Simulation summary

r2SCAN gives orthorhombic gallium titanium vanadium sulfide GaTi₂V₂S₈ (Imm2, No. 44) a magnetic moment of 0.0 Bohr magnetons per atom.

r2SCAN predicts that tetragonal MnPt₇Ge₂Bi₂ (I4/mmm, No. 139) has a magnetic moment of 0.0 Bohr magnetons per atom.

r2SCAN predicts that GdBN2 (R-3c) has a magnetic moment of 0.0 Bohr magnetons per atom.

In the lab, MnP (Pnma) shows a saturation moment per atom of 0.6 μB. r2SCAN gives B31 manganese phosphide a magnetic moment of 0.0 Bohr magnetons per atom.

r2SCAN+rVV10 predicts that monoclinic nickel cobalt telluride NiCo₅Te₁₂ (C2/m, No. 12) has a magnetic moment of 0.0 Bohr magnetons per atom.

r2SCAN gives tetragonal Pt-Cr-Al compound Pt₂CrAl (P4/mmm, No. 123) a magnetic moment of 0.0 Bohr magnetons per atom.

r2SCAN gives G-phase Ni₁₆Sc₆Si₇ a magnetic moment of 0.0 Bohr magnetons per atom.

r2SCAN+rVV10 predicts that monoclinic C₁₂H₁₆FeN₂O₈ (C2/m, No. 12) has a magnetic moment of 0.0 Bohr magnetons per atom.

r2SCAN predicts that tetragonal V-Cr-Ga compound V₃Cr₂Ga (P4/mmm, No. 123) has a magnetic moment of 0.0 Bohr magnetons per atom.

r2SCAN predicts that CePt2B (P6222) has a magnetic moment of 0.2 Bohr magnetons per atom.

r2SCAN gives Li3RhO4 (C2/m) a magnetic moment of 0.0 Bohr magnetons per atom.

r2SCAN predicts that rhombohedral Sc-Co-Cu compound Sc₂Co₃Cu (R3̄m, No. 166) has a magnetic moment of 0.6 Bohr magnetons per atom.

r2SCAN+U gives MnGeF6 (Fm-3m) a magnetic moment of 0.0 Bohr magnetons per atom.

r2SCAN+rVV10 gives tetragonal lanthanum zirconium arsenide LaZrAs (P4/nmm, No. 129) a magnetic moment of 0.0 Bohr magnetons per atom.

r2SCAN+rVV10 predicts that triclinic C₁₄H₁₀CuN₄O₆S₂ (P1̄, No. 2) has a magnetic moment of 0.0 Bohr magnetons per atom.

r2SCAN+rVV10 gives monoclinic niobium tungsten selenide Nb₃WSe₈ (Cm, No. 8) a magnetic moment of 0.0 Bohr magnetons per atom.

r2SCAN gives tetragonal Mg-Zr-Mn compound MgZr₂Mn (P4/mmm, No. 123) a magnetic moment of 0.5 Bohr magnetons per atom.

r2SCAN predicts that RhPt2Au (P4mm) has a magnetic moment of 0.5 Bohr magnetons per atom.

r2SCAN predicts that orthorhombic Sc-Rh compound Sc₅Rh₂ (Ibam, No. 72) has a magnetic moment of 0.1 Bohr magnetons per atom.

In the lab, Na3CrP2O8 (C2/c) shows a saturation moment per atom of 0.2071 μB (powder, in a saturating field, 1.6 K, pulsed-field magnetisation scaled to SQUID data). r2SCAN+U gives monoclinic Na₃CrP₂O₈ (C2/m, No. 12) a magnetic moment of 0.0 Bohr magnetons per atom.

r2SCAN gives Fe2Rh (P4/mmm) a magnetic moment of 2.3 Bohr magnetons per atom.

r2SCAN+rVV10 gives rhombohedral lanthanum mercury bromide La₇HgBr₁₂ (R3̄, No. 148) a magnetic moment of 0.0 Bohr magnetons per atom.

r2SCAN predicts that hexagonal hafnium vanadium germanide Hf₂V₃Ge (P6₃/mmc, No. 194) has a magnetic moment of 0.2 Bohr magnetons per atom.

r2SCAN+U predicts that monoclinic EuCuSe₂O₆ (C2/c, No. 15) has a magnetic moment of 0.6 Bohr magnetons per atom.